PBE+D3(BJ) run on HfZrS4 (P2/m) finished: calculated VBM–CBM gap = 0.71 eV
r2SCAN+D3(BJ) run on rhombohedral CaSiGe(11-20) (No. 160), 11.7 Å film finished: calculated VBM–CBM gap = 0.00 eV
HSE06@PBE run on rhombohedral ZnCl2 (zinc chloride) (No. 166), 2D sheet, 1 layer finished: calculated VBM–CBM gap = 6.06 eV
HSE06@PBE run on 4H-SiC(10-10), 5.4 Å film, hydrogen-capped finished: calculated VBM–CBM gap = 4.20 eV [experiment: bulk SiC (4H, P63mc): band gap = 3.26 eV (below 5 K)]
LDA run on RuRhAl2 (P4/mmm), (110) surface, 4.2 Å film finished: calculated VBM–CBM gap = 0.00 eV
PBEsol run on diamond-cubic Ge(001), 8.5 Å film, hydrogen-capped finished: calculated VBM–CBM gap = 1.22 eV
HSE06@PBE run on AlGa5P6 (Cm), (010) surface, 5.8 Å film finished: calculated VBM–CBM gap = 1.15 eV
PBE run on tetragonal InGaTe2 (indium gallium telluride) (No. 140) finished: calculated VBM–CBM gap = 0.00 eV
PBEsol run on Ge5STe4 (Cm), (010) surface, 8.1 Å film finished: calculated VBM–CBM gap = 0.53 eV
PBE run on tetragonal Pt-Zn-Al compound PtZnAl4(100) (No. 97), 9.2 Å film finished: calculated VBM–CBM gap = 0.00 eV
HSE06@PBE run on monoclinic Sn2PtS3Se3 (No. 8) finished: calculated VBM–CBM gap = 1.61 eV
BLYP run on tistarite (Ti2O3), (10-11) surface plane, 8.3 Å film finished: calculated VBM–CBM gap = 0.00 eV [experiment: bulk Ti2O3 (α, R-3c): band gap = 0.1 eV (approximate value)]
LDA run on Si2CGe (P3m1), (11-20) surface, 3.4 Å film finished: calculated VBM–CBM gap = 0.00 eV
SCC-DFTB (tight binding) run on β-tin Si(110), 6.8 Å film finished: calculated VBM–CBM gap = 0.00 eV [experiment: bulk Si (diamond-type): band gap = 1.1 eV (indirect)]
PBEsol run on ScAlN2 (scandium aluminum nitride), (11-20)-oriented film, about 8 Å thick ({110} on the underlying cubic axes), with Ga for the outermost Al finished: calculated VBM–CBM gap = 0.52 eV
WC run on Pt3Hg (Pm-3m) finished: calculated VBM–CBM gap = 0.00 eV
HSE06@PBE run on Ga3As2Sb (C2) finished: calculated VBM–CBM gap = 0.91 eV
HSE06 run on HfVSe4 (P21/c), (001) surface, 11.9 Å film finished: calculated VBM–CBM gap = 0.00 eV
PBE0@PBE run on In4Ga2SeS5, 2D sheet finished: calculated VBM–CBM gap = 3.13 eV
WC run on TiN (titanium nitride), (110)-oriented film, about 8 Å thick, with Zr for the outermost Ti finished: calculated VBM–CBM gap = 0.00 eV
r2SCAN run on orthorhombic Mn3Fe2RuAs3 (manganese iron ruthenium arsenide) (No. 38) finished: calculated VBM–CBM gap = 0.00 eV
HSE06@PBE run on orthorhombic ZnSiN2 (Pna21) finished: calculated VBM–CBM gap = 4.94 eV
PBE+D3 run on Sb2Te3 (R-3m), sheet, 1 layer finished: calculated VBM–CBM gap = 0.73 eV [experiment: bulk Sb2Te3 (R-3m): band gap = 0.3 eV (300 K)]
revPBE+D3(BJ) run on trigonal InGaAlAs3 (indium gallium aluminum arsenide) (No. 156), (11-20) surface plane, 6.3 Å film finished: calculated VBM–CBM gap = 0.49 eV
PBE+D3(BJ) run on WS2 (P63/mmc), sheet, 1 layer finished: calculated VBM–CBM gap = 1.93 eV [experiment: WS2 (monolayer, P63/mmc): optical gap = 2.03 eV (monolayer, 8 K, photoluminescence microscopy)]
PBEsol run on Mg-Ag compound MgAg3, (111)-oriented film, about 9 Å thick, with Li for the outermost Ag finished: calculated VBM–CBM gap = 0.00 eV
PBEsol run on demicheleite-(I) (BiSI) (Pnma) finished: calculated VBM–CBM gap = 1.69 eV [experiment: optical gap = 1.56 eV (light polarised E parallel to c)]
PBEsol run on orthorhombic GaAlAs2 (gallium aluminum arsenide) (No. 26), (010) surface plane, 20.8 Å film finished: calculated VBM–CBM gap = 1.12 eV
PBEsol run on layered perovskite KLaTiO4(100), 9.5 Å film finished: calculated VBM–CBM gap = 2.52 eV [experiment: bulk KLaTiO4 (P4/nmm): band gap = 4.09 eV (powder)]
HSE03 run on trigonal Te(0001) (No. 154), 21.8 Å film finished: calculated VBM–CBM gap = 0.00 eV [experiment: bulk Te (hexagonal, P3121): band gap = 0.33 eV]
GW (G₀W₀@PBE) run on monoclinic Hf2ZrTiO8 (hafnium zirconium titanium oxide) (No. 10) finished: calculated VBM–CBM gap = 3.96 eV
r2SCAN run on parascandolaite (KMgF3) finished: calculated VBM–CBM gap = 8.34 eV